crystal	symmetry	functional	bulk modulus [GPa]	observed
NaInGe2	C2221	r²SCAN+rVV10	51	-
RbVO3 (rubidium vanadium oxide)	Pbcm	r2SCAN	29	bulk modulus 42.9 GPa (single crystal, isothermal, linear P-V fit, single-crystal XRD)
CdIn3GeN5	C2221	r2SCAN	148	-
Ba2Cu3O5 (barium copper oxide)	Cmmm	r²SCAN+U	105	-
Ti4CuO2 (titanium copper oxide)	Cmcm	r2SCAN	193	-
Hf5BSb3	P63/mcm	r2SCAN	132	-
ordered Hf0.25Zr0.75IF3	C2/m	r2SCAN	32	-
In7AsP6	R3	r²SCAN+rVV10	69	-
Ca3Mo2O7 (calcium molybdenum oxide)	Cmc21	r2SCAN	157	-
Bi2O3	P-421c	r²SCAN+rVV10	42	bulk modulus 38 GPa (powder, synchrotron X-ray diffraction in a diamond anvil cell)
Sc3Bi2Se (scandium bismuth selenide)	Fddd	r2SCAN	69	-
Sc2Re3Al intermetallic	P63/mmc	r2SCAN	192	-
PbIn2O4 (lead indium oxide)	Fd-3m	r2SCAN	132	-
Be7C2N2	Fd-3m	r2SCAN	214	-
Ti7C6	R-3	r2SCAN	220	-
Sc35GeN32	P4mm	r2SCAN	180	-